formula; symmetry; experiment; theory; result
Ba₂Cu₃F₁₂; P1̄; -; DFT-r2SCAN; "elastic modulus c45 -3.4 GPa; elastic modulus c46 1.0 GPa; elastic modulus c56 -1.5 GPa"
BaAu₄Bi₂; I4/mmm; -; r2SCAN+rVV10; "electron occupation of the 5p subshell per barium atom 6.0; occupied Ba 5p band centre relative to EF -13.80 eV; electron occupation of the 5d subshell per gold atom 9.7; occupied Au 5d band centre relative to EF -4.38 eV; electron occupation of the 6s subshell per bismuth atom 1.9; occupied Bi 6s band centre relative to EF -10.99 eV"
BiScS3; P21/m; -; r2SCAN+rVV10 shifted to the HSE06 gap; "n(589 nm) at 27° from the a axis 3.02; index of refraction along b at a wavelength of 589 nm 3.17; principal index of refraction at λ = 589 nm with vibration direction 41° from c 3.40"
EuCu5In; R-3m; volume 16.35 Å³/atom (293 K, diffraction); DFT-r2SCAN; average volume per atom 16 A^3/atom
Rb₆CaI₈; R3̄; -; DFT-HSE06; "calculated Eg^dir 4.76 eV; calculated band gap with SOC 4.42 eV; calculated smallest same-k valence-to-conduction gap with SOC 4.42 eV"
lithium hexafluoroplatinate(IV); P4₂/mnm; Li2PtF6 (Na2SnF6 type, P21/c): density 5.41 g/cm³ (X-ray); DFT-r2SCAN; "formation energy relative to the convex hull 0.0 meV/atom; cohesive energy per atom 3.92 eV/atom; ρ 5.50 g/cm³; spin-orbit-corrected formation energy per atom -2.366 eV/atom"
CsTcBr₆; C2/m; -; r2SCAN+rVV10; calculated bandgap energy 0.0 eV
TlBiTeSe; R3m; -; r2SCAN+rVV10; average volume per atom 32 A^3/atom
Bi2S6O21; P-1; -; r2SCAN+rVV10; "electron DOS effective mass 3.3 m_e; effective density of states at the conduction band edge at 300 K 1.5e+20 cm⁻³; E_CB2 − E_CB1 0.00 eV; hole effective mass mp* 31 m_e; effective hole mass for density of states calculations 15 m_e; effective density of states for holes at T = 300 K 1.4e+21 cm⁻³"
Pd₇SnBi₂As₂; I4/mmm; -; DFT-HSE06; calculated band gap with SOC 0.00 eV
Y₅PdGa₂; Pbam; -; DFT-r2SCAN; "real permittivity ε′ at 633 nm -5.2; ε″(633 nm) 17"
FeHfF₆; Immm; -; r2SCAN+U shifted to the HSE06 gap; "absorption threshold for vertical transitions at α = 1 μm⁻¹ 4.36 eV; calculated onset–gap separation (E_onset − E_gap) 0.29 eV; absorption threshold for vertical transitions at α = 10 μm⁻¹ 5.32 eV; direct-transition absorption coefficient α(589 nm) 0.00 per μm; ideal solar cell efficiency for a 0.5 μm thick absorber with direct absorption only 0.0 %"
PtAu2Zn2; Cmmm; -; DFT-r2SCAN; "mean Bader charge on platinum atoms -0.70 e; mean Bader charge on gold atoms -0.31 e; mean Bader charge on zinc atoms 0.66 e"
Sr₂CaMoO₆; C2/m; -; DFT-r2SCAN; elastic modulus c46 -10.5 GPa
Lu₂ZnO₄; Fd3̄m; -; DFT-r2SCAN; "mean Bader charge on lutetium atoms 2.13 e; mean Bader charge on zinc atoms 1.34 e; mean Bader charge on oxygen atoms -1.40 e"
CaCuN; P4/mmm; -; DFT-r2SCAN; "shortest Cu–N bond length 1.83 Å; shortest Ca–N bond length 2.50 Å"